DFT results

* ZrHf2S4Se2 (Cm): LDA V/N 22 A^3/atom
* PdTeSe (P3m1): PBEsol V/N 21 A^3/atom
* Hf2Si3GeN8 (Cm): SevenNet-l3i5 (machine-learned potential) V/N 11 A^3/atom
* ordered Al0.25Ga0.75N (P-43m): PET-OMat-S (machine-learned potential) V/N 11 A^3/atom
* NiCo2Si6 (I4/mmm): PET-OMat-S (machine-learned potential) V/N 13 A^3/atom
* Co2Zr2Mg3Ba2 (P2/m): PBE V/N 26 A^3/atom
* scheelite-type WPbO4 (I41/a): PET-OMat-S (machine-learned potential) V/N 16 A^3/atom; vs measured: volume = 14.91 Å³/atom (1 K, diffraction)
* Ga2Al2SbAs3 (Cmm2): SCAN V/N 24 A^3/atom
* Pt3TiSi3Ge (Pm): PET-OMAD-S (machine-learned potential) V/N 15 A^3/atom
* HfTiGe2Si2 (F222): PBE V/N 16 A^3/atom
* CdGeN2 (P3m1): PBEsol V/N 13 A^3/atom
* MnI2 (P-3m1): LDA (remark: not the ground state) V/N 31 A^3/atom
* GaAlIn3Sc2YN8 (Cm): LDA V/N 11 A^3/atom
* alpha-PbF2 (Pnma): PBEsol V/N 16 A^3/atom; vs measured: volume = 15.91 Å³/atom (diffraction)
* Cd3CoSeS3 (Amm2): PET-OMat-S (machine-learned potential) V/N 25 A^3/atom
* FeCo (Cmmm): PBE V/N 11 A^3/atom; vs measured: FeCo (Pm-3m): volume = 11.66 Å³/atom (diffraction)
* Al2In2PAs3 (Pmm2): r2SCAN V/N 25 A^3/atom
* Al6AsP2Sb3 (P31m): PBEsol V/N 25 A^3/atom
* Cu4CdMgSi2Se8 (Pm): MACE-MPA-0 (machine-learned potential) V/N 23 A^3/atom
* WMoSi4 (Cmmm): SevenNet-l3i5 (machine-learned potential) V/N 14 A^3/atom
* zinc-blende CdTe (F-43m): r2SCAN V/N 35 A^3/atom; vs measured: volume = 34.01 Å³/atom (diffraction)
* ordered Sb4Te1.5Se1.5 (C2/m): PET-OMAD-S+D3(BJ) (machine-learned potential) V/N 27 A^3/atom
* AlGa3P4 (P-43m): PBE V/N 21 A^3/atom
* Al2Ga2InSc3O12 (R3): MACE-MPA-0+D3(BJ) (machine-learned potential) V/N 10 A^3/atom
* ZnP2O6 (C2/c): PBE V/N 12 A^3/atom; vs measured: volume = 11.31 Å³/atom (diffraction)
* C54 TiSi2: PBEsol V/N 14 A^3/atom; vs measured: volume = 14.14 Å³/atom (diffraction)
* Li2BaGeSe4 (I-42m): MACE-MPA-0 (machine-learned potential) V/N 26 A^3/atom
* Hg2PI (R3m): vdW-DF-cx V/N 31 A^3/atom
* PtCo2Fe3 (P2/m): PET-OMat-S (machine-learned potential) V/N 12 A^3/atom
* MoGeSi (I4mm): PBE V/N 14 A^3/atom
* Au3PdSr2Ge4 (C222): r2SCAN V/N 21 A^3/atom
* Ba4Cl5F3 (Pm): r2SCAN+rVV10 V/N 25 A^3/atom